According to PBE+D4, the (110) surface of Hg2SeTe (space group Pmc21) (7.7 Å film) has a calculated electronic band gap of 0.64 eV.
At the PBE0@PBE level, Mg2CdZn3O6 (magnesium cadmium zinc oxide) (space group No. 47) shows a calculated electronic band gap of 3.26 eV.
According to GLLB-SC, PbCdHgZn3Se6 (space group No. 8) has a calculated electronic band gap of 1.87 eV.
At the HSEsol level, the (11-20) facet of Sn2SSe (space group No. 166) (8.4-Å-thick slab) shows a calculated electronic band gap of 1.40 eV.
According to LDA (VWN), CdSnCl4 (space group C2/m) has a calculated electronic band gap of 2.67 eV.
At the HSE06@PBE level, an isolated sheet of SnPtS4 (tin platinum sulfide) (space group No. 10) (1-layer slab) shows a calculated electronic band gap of 2.07 eV.
At the HSE06@PBE level, the (010) facet of InGa2P3 (indium gallium phosphide) (space group No. 44) (11.8-Å-thick slab) shows a calculated electronic band gap of 1.53 eV.
According to PBE, the (10-10) facet of Ga3PAs2 (space group No. 186) (6.8-Å-thick slab) has a calculated electronic band gap of 1.14 eV.
According to PBE, the (010) facet of Ga2AlAsSb2 (space group No. 44) (6.4-Å-thick slab) (remark: doubtful: the gap is so narrow that the bands may be crossed or inverted) has a calculated electronic band gap of 0.07 eV.
According to HSE06, the (11-20) facet of Cs2TiCl3Br3 (space group No. 160) (7.4-Å-thick slab) has a calculated electronic band gap of 3.13 eV.
According to HSE06@PBE, GeSn2N4 (space group Pm) has a calculated electronic band gap of 1.66 eV.
According to HSE06@PBE, the (0001) facet of GaAlO3 (gallium aluminum oxide) (space group No. 148) (17.7-Å-thick slab) has a calculated electronic band gap of 5.60 eV. As measured, GaAlO3 (alloy, R-3c) has a band gap of 6.45 eV (film, XPS energy-loss onset).
At the LDA level, CsAgO (cesium silver oxide) (space group No. 139) shows a calculated electronic band gap of 1.42 eV.
At the revTPSS level, the Na-Bi compound NaBi3 (space group No. 221) shows a calculated electronic band gap of 0.00 eV.
According to HSE06@PBE, the (010) facet of GeHfO4 (space group No. 11) (3.9-Å-thick slab) has a calculated electronic band gap of 6.30 eV.
At the PBEsol+U level, the (010) facet of NaCoF4 (sodium cobalt fluoride) (space group No. 65) (14.2-Å-thick slab) shows a calculated electronic band gap of 2.07 eV.